{"compound": "fluorite-type PtAl₂", "method": "r2SCAN meta-GGA", "density of states within about 0.2 eV of the Fermi level [states/eV per atom]": 0.374, "mean Fermi velocity [10⁵ m/s]": 10.39}
{"compound": "InAlO₃", "space_group": "Pm-3m", "system": "at 4 GPa", "method": "DFT (PBEsol)", "volume [Å³/atom]": 10}
{"compound": "CdMg₃Se₂Te₂", "space_group": "Pm", "method": "DFT (PBEsol)", "mean electron mass [m_e]": 0.15}
{"compound": "PrNi₂Cu₄Tl₆", "space_group": "Cmm2", "method": "DFT (PBE)", "lattice constant a [Å]": 5.602, "lattice constant b [Å]": 9.644, "lattice constant c [Å]": 9.335}
{"compound": "Sc₂TaVO₈", "space_group": "I-4", "system": "-1.5% biaxial strain parallel to (001)", "method": "PBE0+D3(BJ)-ATM", "calculated band gap [eV]": 4.8}
{"compound": "Cs₂TeCl₃Br₃", "space_group": "R3m", "method": "DFT (PBEsol)", "elastic constant C13 [GPa]": 6.19, "elastic constant C33 [GPa]": 21.29, "elastic constant C44 [GPa]": 5.80, "Poisson's ratio (Hill average)": 0.261, "longitudinal speed of sound in a polycrystal [km/s]": 2.207, "transverse speed of sound in a polycrystal [km/s]": 1.255}
{"compound": "TaMoS₂Te₂", "space_group": "P3m1", "method": "DFT-LDA", "volume [Å³/atom]": 21}
{"compound": "Ni₃P", "space_group": "Pm-3m", "method": "PET-OMat-S (machine-learned potential)", "lowest optical phonon at the zone centre (negative if imaginary) [cm⁻¹]": 137.7}
{"compound": "TiVO4", "space_group": "P21/c", "system": "-1.6% uniaxial strain along [100]", "method": "DFT (PBE)", "longest distance from O to its first shell of neighbours [Å]": 1.984, "mean transverse strain [%]": 0.551}
{"compound": "MgInAlO₄", "space_group": "R3m", "method": "DFT (PBEsol)", "lowest optical phonon at the zone centre (negative if imaginary) [cm⁻¹]": 117.6, "mean electronic relative permittivity": 3.642, "long-wavelength refractive index (mean over directions)": 1.908, "birefringence (extraordinary less ordinary index)": -0.092}
{"compound": "Ni₄AgCuSn₂", "space_group": "R-3m", "system": "ε = +2.25% along [0001], all other strain components zero", "method": "PET-OMat-S (machine-learned potential)", "energy relative to the unstrained cell [meV/atom]": 4.524, "uniaxial stress, positive in tension [GPa]": 4.344}
{"compound": "alpha-Si₃N₄", "system": "ε = -1.5% along [0001], all other strain components zero", "method": "GFN1-xTB (tight binding)", "energy relative to the unstrained cell [meV/atom]": 2.701, "uniaxial stress, positive in tension [GPa]": -5.176}
{"compound": "Hf3Ti2N5", "space_group": "R-3m", "system": "-0.8% biaxial strain in the (0001) plane", "method": "DFT (PBE)", "lattice constant a [Å]": 3.123, "lattice constant c [Å]": 38.33, "density [g/cm³]": 10.79, "mean distance to the nearest neighbour [Å]": 2.196, "shortest distance from Ti to its first shell of neighbours [Å]": 2.170, "longest distance from Ti to its first shell of neighbours [Å]": 2.186}
{"compound": "BaLa₃Ni₂O₈", "space_group": "Amm2", "method": "PBE+U", "volume [Å³/atom]": 14}
{"compound": "InBi", "space_group": "P4/nmm", "system": "+1.2% strain applied along the [001] axis", "method": "PET-OMat-S (machine-learned potential)", "volume [Å³/atom]": 32, "measured": "unstrained InBi (P4/nmm): volume 29.88 Å³/atom (diffraction)"}
{"compound": "HfSnO₄", "space_group": "P4/mmm", "method": "DFT-LDA", "remark": "without LO-TO splitting", "top optical phonon [cm-1]": 671}
{"compound": "Ca₂AsBr", "space_group": "P-6m2", "method": "PET-OMat-S (machine-learned potential)", "bulk modulus [GPa]": 31}
{"compound": "NbCo₂", "space_group": "Fd-3m", "method": "DFT-LDA", "volume [Å³/atom]": 12, "measured": "volume 12.95 Å³/atom (diffraction)"}
{"compound": "NbBiBr", "space_group": "P3m1", "method": "rev-vdW-DF2", "energy of formation [eV/atom]": -0.3}
{"compound": "ZnTiCO", "space_group": "R3m", "system": "+1.5% biaxial strain in the (10-10) plane, other dimensions held", "method": "DFT (PBE)", "mean distance to the nearest neighbour [Å]": 1.934, "shortest distance from O to its first shell of neighbours [Å]": 2.031, "longest distance from O to its first shell of neighbours [Å]": 2.041}
{"compound": "InGaAl2P4", "space_group": "Pm", "method": "DFT (PBE)", "volume [Å³/atom]": 22}
{"compound": "Cu₄TiS₄", "space_group": "I-42m", "system": "at 5 GPa", "method": "HSE03", "calculated band gap [eV]": 2.2}
{"compound": "L12 Pt₃Fe", "space_group": "Pm-3m", "method": "MACE-MPA-0 (machine-learned potential)", "remark": "not the ground state", "shear modulus (Hill average) [GPa]": 99.54, "Young's modulus (Hill average) [GPa]": 263.3, "elastic constant C11 [GPa]": 346.9, "elastic constant C12 [GPa]": 198.1, "elastic constant C44 [GPa]": 121.0}
{"compound": "MgGeSb₂", "space_group": "Pna2₁", "system": "-1% biaxial strain parallel to (001)", "method": "DFT (PBEsol)", "energy relative to the unstrained cell [meV/atom]": 1.679, "mean in-plane stress, positive in tension [GPa]": -0.842}